Computed values

Task: estimate the r²SCAN+rVV10 with HSE06 band edges result for P42/n Nb3Si(100) on Pm-3m K3AuO(100) (remark: this method failed a lab check: a barrier's change between two metals on one substrate).
Answer: electron injection barrier -0.01 eV

Q: What does HSE06 with spin–orbit coupling give for CdAl4As4Se (space group R3m)?
A: The intrinsic charge-carrier density (n_i, 900 K) is 1.2e+14 cm⁻³.

Task: estimate the r²SCAN+rVV10 result for trigonal HgO8Re2 (space group P-3, No. 147).
Answer: Re quadrupolar coupling constant C_Q (absolute value) 166 MHz and highest-frequency Re NQR line 49.9 MHz

Task: estimate the r²SCAN with HSE06 band edges result for Fe on Sc's site in thortveitite-type Sc2Ge2O7 (space group C2/m) (in the growth that favours it most) (remark: further charges may be stable; The perfect crystal gains by a distortion that a defect or a carrier set off in another calculation, so it is probably unstable at 0 K, and these numbers are for the undistorted form).
Answer: E_form at the VBM (q = +1) -0.84 eV and E_form at the VBM (q = 0) 0.57 eV

Q: What does DFT (r2SCAN) give for BiTaO4 (space group Pnc2)?
A: The polaronic hole mass is 3.6 m_e.

Task: estimate the DFT (r2SCAN) result for a neutral vacancy on the Si sublattice (V(Si)) in trigonal Fe5Si (space group P-3m1, No. 164) (Si-rich chemical potentials) (remark: ends as Fe on Si's site, 4.7 Å from a vacancy of Fe).
Answer: ΔM_tot 1.3 μB

Q: What does r²SCAN+rVV10 with HSE06 band edges give for TaB2(10-11) (P6/mmm) on a GeTe(11-20) (R3m) substrate (remark: this method failed a lab check: a barrier's change between two metals on one substrate)?
A: The hole injection barrier is -0.04 eV.

Q: What does DFT (r2SCAN) give for a neutral vacancy on the Ti sublattice (V(Ti)) in orthorhombic CaN2Ti (space group Pmmn, No. 59) (Ti-rich chemical potentials)?
A: The unrelaxed defect formation energy is 11.75 eV.

Task: estimate the r²SCAN+rVV10 result for alpha-germanium telluride (space group R3m, No. 160).
Answer: bulk modulus 37 GPa
Experimentally, it has a bulk modulus of 35 GPa (synchrotron powder XRD in a diamond anvil cell).

Task: estimate the r²SCAN with HSE06 band edges result for a Zr-for-La substitution (Zr(La)) in monoclinic La2O9SiTi2 (space group C2/m, No. 12) (4i site at (0.11, 0, 0.69), under the growth conditions most favorable for the defect) (remark: further charges may be stable).
Answer: defect formation energy at mid-gap -0.68 eV

Q: What does DFT (r2SCAN) give for tetragonal AuRhTaTi (space group P4mm, No. 99)?
A: The Au quadrupolar coupling constant C_Q (absolute value) is 308 MHz and the highest-frequency Au NQR line is 154 MHz.

Q: What does r²SCAN with HSE06 band edges give for a native N interstitial (N(i)) in monoclinic N6ScY5 (space group C2/m, No. 12) (remark: further charges may be stable)?
A: The ε(3+/2+) − E_v is 0.19 eV and the ε(2+/+) − E_v is 0.22 eV.

Q: What does DFT (r2SCAN) give for trigonal FeSbV (space group P-3m1, No. 164)?
A: The volume scaling exponent of the magnetic moment is 1.05 and the incompressibility K is 89.1 GPa.

Q: What does DFT (r2SCAN) give for tetragonal Ca2CdIrN (space group P4/mmm, No. 123)?
A: The Ir quadrupolar coupling constant C_Q (absolute value) is 806 MHz and the highest-frequency Ir NQR line is 403 MHz.

Task: estimate the r²SCAN+rVV10 with HSE06 band edges result for a S-for-N substitution (S(N)) in α-titanium nitride bromide (equilibrated with the crystal's decomposition phases) (remark: further charges may be stable).
Answer: E_form at the VBM (q = +1) -0.45 eV

Task: estimate the r²SCAN with spin–orbit coupling result for hexagonal FeGeTi (space group P-62m, No. 189).
Answer: MAE per unit volume 0.22 MJ/m³ and anisotropy energy E_ani 0.059 meV per magnetic atom

Task: estimate the DFT (r2SCAN) result for monoclinic IrK3O6Sr2 (space group C2/m, No. 12).
Answer: V_zz at the Ir nucleus 21.0 ×10²¹ V/m² and η of the EFG at Ir 0.07

Task: estimate the DFT (r2SCAN) result for cubic Ir2NTa4 (space group Fd-3m, No. 227).
Answer: V_zz at the Ir nucleus 11.7 ×10²¹ V/m², η of the EFG at Ir 0.00, Ir quadrupolar coupling constant C_Q (absolute value) 230 MHz and highest-frequency Ir NQR line 115 MHz

Task: estimate the r²SCAN+rVV10 result for monoclinic Au2HgSe2 (space group C2/m, No. 12).
Answer: V_zz at the Hg nucleus -56.3 ×10²¹ V/m², η of the EFG at Hg 0.25, Hg quadrupolar coupling constant C_Q (absolute value) 527 MHz, highest-frequency Hg NQR line 266 MHz, V_zz at the Au nucleus -48.6 ×10²¹ V/m² and η of the EFG at Au 0.11

Task: estimate the DFT (r2SCAN) result for the Sr-Cl pair (Sr(Zr)–Cl(O)) in monoclinic zirconia (remark: Cl_O–Sr_Zr(+2) is lower with its parts further apart).
Answer: metastable ε(3+/2+) − E_v 0.32 eV

Task: estimate the DFT (r2SCAN) result for hexagonal Al3Au2Hf3Rh (space group P-62m, No. 189).
Answer: V_zz at the Au nucleus -13.7 ×10²¹ V/m², η of the EFG at Au 0.00, Au quadrupolar coupling constant C_Q (absolute value) 182 MHz and highest-frequency Au NQR line 90.8 MHz

Q: What does DFT (r2SCAN) give for tetragonal OsPt3Si4Th2 (space group P-4m2, No. 115)?
A: The Os quadrupolar coupling constant C_Q (absolute value) is 643 MHz and the highest-frequency Os NQR line is 321 MHz.

Q: What does DFT (r2SCAN) give for tetragonal CoIrPt6 (space group I4/mmm, No. 139)?
A: The Ir quadrupolar coupling constant C_Q (absolute value) is 120 MHz and the highest-frequency Ir NQR line is 60.0 MHz.

Task: estimate the r²SCAN with HSE06 band edges result for a Hf-for-Zn substitution (Hf(Zn)) in rhombohedral indium gallium zinc oxide (space group R3m, No. 160) (Δμ at the growth limit of lowest defect ΔH_f) (remark: further charges may be stable).
Answer: defect formation energy at mid-gap -1.69 eV